First-principles data

compound & space group & system & method & computed bandgap [eV] & measured \\
\hline
half-Heusler ZrNiGe & F-43m & (110)-oriented surface, 6.2 Å slab & DFT-HSE06 & 0.00 & - \\
Fe5Ga & Cmmm & - & HSE12 & 0.00 & - \\
Cs3ClBr2 & P-3m1 & (10-10)-oriented surface, 8.7 Å slab & DFT-PBEsol & 3.24 & - \\
PtSi & I4/mcm & (101)-oriented surface, 8.0 Å slab & AM05 & 0.00 & bulk PtSi (phase not stated): band gap 0 eV (metallic, no gap) \\
Ba6Sc3AlO12 & Amm2 & - & DFT-r2SCAN & 2.17 & - \\
Ga4NP2Sb & Fmm2 & - & PBEsol+D3(BJ) & 0.90 & - \\
BaGaGeH & P3m1 & (11-20)-oriented surface, 4.3 Å slab & r2SCAN+D3(BJ) & 0.69 & - \\
Ti8Zn & I4/mmm & (110)-oriented surface, 12.2 Å slab & DFT-PBEsol & 0.00 & - \\
Y3RhPd2Sn3 & P-62m & (10-10)-oriented surface, 19.5 Å slab & DFT (LDA) & 0.00 & - \\
Mg2Pt5AsP & P4mm & - & HSE03 & 0.00 & - \\
MgZn2O3 & P-3m1 & (11-20)-oriented surface, 9.0 Å slab & HSE12 & 2.80 & MgZn2O3 (alloy, P63mc): band gap 3.99 eV (film, optical transmission) \\
MgGeF4 & P1 & - & HLE16 & 5.85 & - \\
In3GaTe4 & R-3m & - & DFT-HSE06 & 0.00 & - \\
KRh2As2 & I4/mmm & - & MS0 & 0.00 & - \\
MgHfNi2Bi2 & I-42d & (110) surface, 4.4 Å film & HISS & 0.57 & - \\
Mg3NiIn3Ge2 & P-62m & - & OFR2 & 0.00 & - \\
Ge2Mg2Se3Te & Cm & - & B3LYP & 1.46 & - \\
Sc3Pd2 & P4/mmm & (110)-oriented surface, 6.9 Å slab & DFT-HSE06 & 0.00 & - \\
TaMoN & P4/nmm & - & HSE12s & 0.00 & - \\
Ga3AlAs4 & P3m1 & (11-20)-oriented surface, 10.0 Å slab & DFT-PBEsol & 1.22 & Ga0.75Al0.25As (alloy, F-43m): band gap 1.81 eV (film, 300 K, direct, reflectivity) \\
Y2Pt4InGa & P-3m1 & (10-10) surface, 3.8 Å film & v2-sregTM & 0.00 & - \\
Sc4S5Se & C2/m & - & DFT-HSE06 & 1.02 & - \\
Sr4Hf2Ti2O11 & Pm & - & DFT-HSE06 & 0.00 & - \\
Ni2AuIn & Fm-3m & - & v2-sregTM & 0.00 & - \\